First-principles data

monoclinic AgVF₇ (silver vanadium fluoride) (space group P2₁, monoclinic)
functional: r²SCAN+U
atomic volume: 15.1 A^3/atom

tetragonal Co₂PtS₃ (cobalt platinum sulfide) (space group P4₂/mmc, tetragonal)
functional: r²SCAN+rVV10
atomic volume: 17.8 A^3/atom

monoclinic PdI₂Br (space group C2/m, monoclinic)
functional: r²SCAN+rVV10
atomic volume: 29.6 A^3/atom

HfNi5 (space group F-43m)
functional: DFT-r2SCAN
atomic volume: 12.1 A^3/atom

monoclinic Sc₃Hg₄C (scandium mercury carbide) (space group P2₁/m, monoclinic)
functional: DFT-r2SCAN
atomic volume: 20.3 A^3/atom

orthorhombic BeAl₂O₄ (beryllium aluminum oxide) (space group Pnma, orthorhombic)
functional: DFT-HSE06
atomic volume: 8.1 A^3/atom
measured: volume 8.14 Å³/atom (diffraction)

CaYAu2Si2 (space group P-6m2)
functional: DFT-r2SCAN
atomic volume: 21.1 A^3/atom

tetragonal V-Pt compound V₂Pt (space group I4/mmm, tetragonal)
functional: DFT-PBE
atomic volume: 14.2 A^3/atom

monoclinic KAgBi₂O₄ (potassium silver bismuth oxide) (space group C2/m, monoclinic)
functional: DFT-r2SCAN
atomic volume: 19.2 A^3/atom

cubic Li-Zr-Pd-Ga compound LiZrPdGa (space group F4̄3m, cubic)
functional: DFT-HSE06
atomic volume: 15.6 A^3/atom

monoclinic LiFe₃O₄ (lithium iron oxide) (space group C2/m, monoclinic)
functional: r²SCAN+U
atomic volume: 9.8 A^3/atom

monoclinic Pr₂O₃ (praseodymium oxide) (space group C2/c, monoclinic)
functional: DFT-r2SCAN
atomic volume: 16.6 A^3/atom
measured: Pr2O3 (P321): volume 15.40 Å³/atom (diffraction)